Computed values

crystal & symmetry & system & functional & remark & highest phonon wavenumber at q = 0 (without LO–TO splitting) [cm^-1] & experimental value \\
\hline
Mg5ZnSe6 & No. 65 & - & DFT-PBEsol & without LO-TO splitting & 228 & - \\
zinc blende MgS & - & +1.5% uniaxial strain along [111] & DFT (r2SCAN) & without LO-TO splitting & 333 & unstrained MgS (Fm-3m): highest zone-centre phonon = 240 cm⁻¹ (infrared spectroscopy) \\
wurtzite MgTe & - & +1% biaxial strain in the (0001) plane & DFT-PBE & without LO-TO splitting & 250 & - \\
MgGeN2 & R3m & +1.5% biaxial strain in the (0001) plane & MACE-MPA-0 (machine-learned potential) & without LO-TO splitting & 770 & - \\
CsCl-type PdCu & - & - & DFT-PBEsol & without LO-TO splitting & 223 & - \\
Li2GaAlGe2 & R3m & - & SevenNet-l3i5+D3(BJ) (machine-learned potential) & without LO-TO splitting & 348 & - \\
RuPb2TaO6 & No. 225 & - & SevenNet-l3i5 (machine-learned potential) & without LO-TO splitting & 824 & - \\
Ge7C & No. 156 & - & GFN1-xTB (tight binding) & without LO-TO splitting & 510 & - \\
SnGeO4 & Cmmm & - & CHGNet 0.3.0 (machine-learned potential) & without LO-TO splitting & 734 & - \\
PbSiC2 & No. 115 & - & PET-OMAD-S (machine-learned potential) & without LO-TO splitting & 678 & - \\
In2AlBZrO6 & R3m & - & MACE-MPA-0 (machine-learned potential) & without LO-TO splitting & 1116 & - \\
LiH & Fm-3m & -1.5% uniaxial strain along [110] & PBE+D3(BJ) & without LO-TO splitting & 714 & unstrained LiH (Fm-3m): highest zone-centre phonon = 590.4 cm⁻¹ (zone-centre TO phonon) \\
CuSnAl & No. 69 & - & DFT (LDA) & without LO-TO splitting & 220 & - \\
4H-Ge & - & +2.25% biaxial strain in the (0001) plane, other dimensions held & Tersoff (force field) & without LO-TO splitting & 317 & unstrained Ge (diamond type, Fd-3m): highest zone-centre phonon = 301 cm⁻¹ (Raman scattering) \\
zinc blende GaP & - & - & LAK & without LO-TO splitting & 348 & highest zone-centre phonon = 367 cm⁻¹ (zinc blende, Raman spectroscopy) \\
NiCuAl2 & P4/mmm & - & SevenNet-0 (machine-learned potential) & doubtful: it relaxed to a cell whose proportions differ from the given one's by over 8%; without LO-TO splitting & 304 & - \\